| Compound | Symmetry | Method | Volume per atom [Å³ per atom] | lab value |
|---|---|---|---|---|
| Ge$_{4}$ScBi$_{3}$Te$_{10}$ | Pm, No. 6 | PET-MAD-S 1.6 (machine-learned potential) | 32.6 | - |
| SiSn | P6$_{3}$mc, No. 186 | MS2 | 27.1 | - |
| Heusler YbAu$_{2}$In | - | CHGNet 0.3.0 (machine-learned potential) | 21.4 | volume 20.18 Å³/atom (diffraction) |
| cubic double perovskite barium bismuth oxide | - | GGA-PBEsol | 16.6 | volume 16.90 Å³/atom (diffraction) |
| Hf$_{2}$Zr$_{2}$C$_{3}$N | R-3m, No. 166 | SevenNet-l3i5 (machine-learned potential) | 12.7 | - |
| PbHg$_{3}$Se$_{2}$Te$_{2}$ | Cm, No. 8 | GGA-PBEsol | 33.1 | - |
| magnesium germanium diphosphide | R-3m, No. 166 | GGA-PBEsol | 17.5 | - |
| CdZnSc$_{4}$O$_{8}$ | F-43m, No. 216 | GGA-PBEsol | 12.4 | - |